Cd₂Cu₅S₇ (cadmium copper sulfide) (R3m); PET-OMat-S (machine-learned potential); elastic constant C44 6.39 GPa; Poisson's ratio (Hill average) 0.422; longitudinal speed of sound in a polycrystal 4.305 km/s; transverse speed of sound in a polycrystal 1.579 km/s; elastic Debye temperature 197.5 K
Cd₅S₄Te₂Zn (P3m1); PET-MAD-S 1.6+D3(BJ) (machine-learned potential); elastic constant C44 12.48 GPa; Poisson's ratio (Hill average) 0.373; longitudinal speed of sound in a polycrystal 3.773 km/s; transverse speed of sound in a polycrystal 1.697 km/s; elastic Debye temperature 190.3 K
InCoSb (indium cobalt antimonide) (F-43m); DFT (r2SCAN); elastic constant C44 32.78 GPa; Poisson's ratio (Hill average) 0.328; longitudinal speed of sound in a polycrystal 4.275 km/s; transverse speed of sound in a polycrystal 2.162 km/s; elastic Debye temperature 268.6 K
CN₃NbZr₃ (P4/mmm); MACE-MPA-0 (machine-learned potential); elastic constant C44 110.0 GPa; Poisson's ratio (Hill average) 0.280; longitudinal speed of sound in a polycrystal 7.932 km/s; transverse speed of sound in a polycrystal 4.388 km/s; elastic Debye temperature 635.7 K
O₆PtSiSr₂ (I4/m); SevenNet-l3i5+D3(BJ) (machine-learned potential); elastic constant C44 30.32 GPa; Poisson's ratio (Hill average) 0.374; longitudinal speed of sound in a polycrystal 5.864 km/s; transverse speed of sound in a polycrystal 2.630 km/s; elastic Debye temperature 393.9 K
Hf3Ni3Ge2Si (P-62m); PET-OMat-S (machine-learned potential); elastic constant C44 107.6 GPa; Poisson's ratio (Hill average) 0.314; longitudinal speed of sound in a polycrystal 4.771 km/s; transverse speed of sound in a polycrystal 2.485 km/s; elastic Debye temperature 334.5 K
KAuSe₂ (potassium gold selenide) (P4/mbm); SevenNet-0 (machine-learned potential); elastic constant C44 3.68 GPa; Poisson's ratio (Hill average) 0.330; longitudinal speed of sound in a polycrystal 1.903 km/s; transverse speed of sound in a polycrystal 0.959 km/s; elastic Debye temperature 104.2 K
Fe-Ir-Ga compound FeIr₂Ga₃ (P4/mmm); PET-OMat-S (machine-learned potential); elastic constant C44 79.26 GPa; Poisson's ratio (Hill average) 0.308; longitudinal speed of sound in a polycrystal 4.810 km/s; transverse speed of sound in a polycrystal 2.533 km/s; elastic Debye temperature 354.1 K
Fe-Ni-Cu compound FeNiCu₂ (P4mm); PET-OMat-S (machine-learned potential); elastic constant C44 94.65 GPa; Poisson's ratio (Hill average) 0.319; longitudinal speed of sound in a polycrystal 5.176 km/s; transverse speed of sound in a polycrystal 2.670 km/s; elastic Debye temperature 394.3 K
Ti₆Ga₂P (titanium gallium phosphide) (P-62m); PET-OMat-S (machine-learned potential); elastic constant C44 85.56 GPa; Poisson's ratio (Hill average) 0.275; longitudinal speed of sound in a polycrystal 6.446 km/s; transverse speed of sound in a polycrystal 3.589 km/s; elastic Debye temperature 471.6 K
Ca-Ni-In compound Ca₃Ni₈In (R3m); PET-OMat-S (machine-learned potential); elastic constant C44 43.19 GPa; Poisson's ratio (Hill average) 0.302; longitudinal speed of sound in a polycrystal 5.010 km/s; transverse speed of sound in a polycrystal 2.670 km/s; elastic Debye temperature 360.5 K
Ca₇Bi₃O₂ (calcium bismuth oxide) (I4/mmm), at the lattice parameters of Sr₇Bi₃O₂; MACE-MPA-0 (machine-learned potential); elastic constant C44 14.13 GPa; Poisson's ratio (Hill average) 0.213; longitudinal speed of sound in a polycrystal 3.220 km/s; transverse speed of sound in a polycrystal 1.944 km/s; elastic Debye temperature 203.8 K
Cu₃BiSe₄ (copper bismuth selenide) (I-42m); PET-OMat-S (machine-learned potential); elastic constant C44 16.16 GPa; Poisson's ratio (Hill average) 0.405; longitudinal speed of sound in a polycrystal 3.437 km/s; transverse speed of sound in a polycrystal 1.375 km/s; elastic Debye temperature 160.9 K
Be₃Cd₃S₂Se₄ (P3m1); SevenNet-0 (machine-learned potential); elastic constant C44 16.81 GPa; Poisson's ratio (Hill average) 0.354; longitudinal speed of sound in a polycrystal 4.300 km/s; transverse speed of sound in a polycrystal 2.043 km/s; elastic Debye temperature 243.9 K
Cd₂STe₃Zn₂ (R3m); PET-OMAD-S (machine-learned potential); elastic constant C44 16.31 GPa; Poisson's ratio (Hill average) 0.335; longitudinal speed of sound in a polycrystal 3.506 km/s; transverse speed of sound in a polycrystal 1.746 km/s; elastic Debye temperature 190.4 K
Ba₃CaSn₂O₉ (barium calcium tin oxide) (P-3m1); MACE-MPA-0 (machine-learned potential); elastic constant C44 58.46 GPa; Poisson's ratio (Hill average) 0.290; longitudinal speed of sound in a polycrystal 5.309 km/s; transverse speed of sound in a polycrystal 2.889 km/s; elastic Debye temperature 382.6 K
Pd-Au-In compound PdAuIn₄ (P4/mmm); PET-OMat-S (machine-learned potential); elastic constant C44 28.30 GPa; Poisson's ratio (Hill average) 0.306; longitudinal speed of sound in a polycrystal 3.164 km/s; transverse speed of sound in a polycrystal 1.673 km/s; elastic Debye temperature 194.1 K
Au-Al compound Au₇Al (I4/mmm); PET-OMAD-S (machine-learned potential); elastic constant C44 28.08 GPa; Poisson's ratio (Hill average) 0.434; longitudinal speed of sound in a polycrystal 3.249 km/s; transverse speed of sound in a polycrystal 1.110 km/s; elastic Debye temperature 147.1 K
BI₃ (P6₃/m), under 8 GPa; PET-OMat-S+D3(BJ) (machine-learned potential); elastic constant C44 3.30 GPa; Poisson's ratio (Hill average) 0.378
Ni-Co-Al compound Ni₂CoAl₄ (R-3m); MACE-MPA-0 (machine-learned potential) (remark: doubtful: it relaxed to a cell whose proportions differ from the given one's by over 8%); elastic constant C44 48.02 GPa; Poisson's ratio (Hill average) 0.420; longitudinal speed of sound in a polycrystal 5.334 km/s; transverse speed of sound in a polycrystal 1.976 km/s; elastic Debye temperature 272.4 K
AuAlSiSe4 (I-4); MACE-MPA-0 (machine-learned potential); elastic constant C44 18.82 GPa; Poisson's ratio (Hill average) 0.311; longitudinal speed of sound in a polycrystal 3.312 km/s; transverse speed of sound in a polycrystal 1.733 km/s; elastic Debye temperature 197.6 K
Ir7Co (Fm-3m); DFT (PBEsol); elastic constant C44 273.5 GPa; largest spin moment on one atom 0.670 μB; Poisson's ratio (Hill average) 0.230; longitudinal speed of sound in a polycrystal 5.559 km/s; transverse speed of sound in a polycrystal 3.291 km/s; elastic Debye temperature 454.1 K
TaPtSi (tantalum platinum silicide) (P-62m); SevenNet-l3i5 (machine-learned potential); elastic constant C44 67.54 GPa; Poisson's ratio (Hill average) 0.394; longitudinal speed of sound in a polycrystal 4.536 km/s; transverse speed of sound in a polycrystal 1.900 km/s; elastic Debye temperature 257.1 K [measured: TaPtSi (Pnma): Debye temperature 318 K (polycrystal, calorimetric, low-temperature specific heat)]
As₂Ni₄Sb₂Zr₃ (I-42m); MACE-MPA-0 (machine-learned potential); elastic constant C44 50.22 GPa; Poisson's ratio (Hill average) 0.304; longitudinal speed of sound in a polycrystal 5.182 km/s; transverse speed of sound in a polycrystal 2.750 km/s; elastic Debye temperature 343.6 K
NaAlW₂O₈ (sodium aluminum tungsten oxide) (P-3m1); MACE-MPA-0 (machine-learned potential); elastic constant C44 8.63 GPa; Poisson's ratio (Hill average) 0.320; longitudinal speed of sound in a polycrystal 3.885 km/s; transverse speed of sound in a polycrystal 1.999 km/s; elastic Debye temperature 268.3 K
Nb-Mo-Co-Al compound NbMoCo₈Al₂ (P3m1); SevenNet-l3i5 (machine-learned potential); elastic constant C44 31.36 GPa; Poisson's ratio (Hill average) 0.367; longitudinal speed of sound in a polycrystal 5.578 km/s; transverse speed of sound in a polycrystal 2.554 km/s; elastic Debye temperature 371.9 K
Cd₅HgS₅Te (P3m1); DFT (PBEsol); elastic constant C44 13.01 GPa; Poisson's ratio (Hill average) 0.375; longitudinal speed of sound in a polycrystal 3.738 km/s; transverse speed of sound in a polycrystal 1.673 km/s; elastic Debye temperature 188.8 K
AuCu₂GaS₄ (gold copper gallium sulfide) (I-42m); PET-OMat-S (machine-learned potential); elastic constant C44 25.66 GPa; Poisson's ratio (Hill average) 0.396; longitudinal speed of sound in a polycrystal 4.221 km/s; transverse speed of sound in a polycrystal 1.754 km/s; elastic Debye temperature 219.2 K
As₂In₃NaS₂ (P-4m2); PET-MAD-S 1.6 (machine-learned potential); elastic constant C44 16.18 GPa; Poisson's ratio (Hill average) 0.339; longitudinal speed of sound in a polycrystal 3.883 km/s; transverse speed of sound in a polycrystal 1.915 km/s; elastic Debye temperature 211.7 K
Nb-Zn-Ga compound NbZnGa (P6₃/mmc); PET-OMat-S (machine-learned potential); elastic constant C44 93.84 GPa; Poisson's ratio (Hill average) 0.297; longitudinal speed of sound in a polycrystal 5.220 km/s; transverse speed of sound in a polycrystal 2.806 km/s; elastic Debye temperature 370.4 K
Al₄AsBP₄ (R3m); PET-OMat-S (machine-learned potential); elastic constant C44 41.90 GPa; Poisson's ratio (Hill average) 0.269; Vickers hardness (empirical estimate) 6.986 GPa; longitudinal speed of sound in a polycrystal 7.373 km/s; transverse speed of sound in a polycrystal 4.143 km/s; elastic Debye temperature 509.4 K
MoMnGaC (molybdenum manganese gallium carbide) (P-3m1); hybrid DFT (HSE06) (remark: doubtful); elastic constant C44 113.2 GPa; Poisson's ratio (Hill average) 0.191; longitudinal speed of sound in a polycrystal 6.026 km/s; transverse speed of sound in a polycrystal 3.723 km/s; elastic Debye temperature 524.4 K